Simulation summary

When Ag$_{2}$CdIn (Pmm2) is calculated with DFT-r2SCAN, the V/N is 19 A^3/atom.
We ran DFT-r2SCAN on K$_{2}$Dy$_{4}$Cu$_{4}$Se$_{9}$ (C2/m) and found that its V/N is 24 A^3/atom.
When Y$_{4}$As$_{3}$S (I4/mmm) is calculated with DFT-r2SCAN, the V/N is 24 A^3/atom.
When HgZnS$_{2}$ (R3m) is calculated with r2SCANh, the V/N is 23 A^3/atom.
When LaNiSbO (P4/nmm) is calculated with DFT-r2SCAN, the V/N is 19 A^3/atom.
We ran r2SCAN0 on Ca$_{23}$ZnHf$_{4}$O$_{32}$ (Amm2) and found that its V/N is 14 A^3/atom.
When Zr$_{3}$TiSn$_{4}$O$_{12}$ (Pm) is calculated with DFT-r2SCAN, the V/N is 14 A^3/atom.
We ran r2SCAN+rVV10 on Th$_{4}$Si$_{3}$S (I4/mmm) and found that its V/N is 27 A^3/atom.
We ran DFT-r2SCAN on Ba$_{7}$CaBi$_{16}$O$_{48}$ (P-31m) and found that its V/N is 17 A^3/atom.
When Sb$_{2}$SiTe$_{4}$ (R-3m) is calculated with DFT-r2SCAN, the V/N is 31 A^3/atom.
We ran DFT-r2SCAN on Ba$_{3}$Ir$_{2}$Ga (P2$_{1}$/c) and found that its V/N is 32 A^3/atom.
When Ba2(C3O3N3)(OCN) (P-1) is measured, the volume is 13.70 Å³/atom (293 K, diffraction). When Ba2(C3O3N3)(OCN) (P-1) is calculated with DFT-HSE06, the V/N is 15 A^3/atom.
When Ca$_{3}$Zr$_{4}$V(AsO$_{4}$)$_{8}$ (Fmm2) is calculated with B3LYP, the V/N is 12 A^3/atom.
We ran r2SCAN+rVV10 on Ag$_{8}$Hg$_{3}$Ge$_{4}$MoTe$_{8}$S$_{8}$ (P1) and found that its V/N is 27 A^3/atom.
When PbTe$_{8}$Se$_{7}$O$_{32}$ (P1) is calculated with r2SCANh, the V/N is 16 A^3/atom.
When Ge2Se (Cmcm) is calculated with r2SCAN+D4, the V/N is 25 A^3/atom.
We ran DFT-r2SCAN on Cs12Au6Sn (Im-3) and found that its V/N is 53 A^3/atom.
We ran r2SCAN+rVV10 on Cd2ZnS3 (Cc) and found that its V/N is 23 A^3/atom.
When Cd$_{2}$TeSe (I-42d) is calculated with r2SCAN+rVV10, the V/N is 31 A^3/atom.
We ran r2SCAN+rVV10 on Hf2TcIn (P4/mmm) and found that its V/N is 19 A^3/atom.
We ran r2SCANh on Bi$_{12}$Sc$_{11}$InO$_{48}$ (C2) and found that its V/N is 13 A^3/atom.
We ran DFT-r2SCAN on Pd$_{3}$PtBi$_{4}$ (Cm) and found that its V/N is 22 A^3/atom.
We ran DFT-r2SCAN on Tl2S3 (C2/c) and found that its V/N is 26 A^3/atom.
Experimentally, Tl2HgSnTe4 (I-42m) has a volume of 31.54 Å³/atom (175 K, diffraction). When tetragonal Tl₂HgSnTe₄ (I4̄2m, tetragonal) is calculated with DFT-HSE06, the V/N is 34 A^3/atom.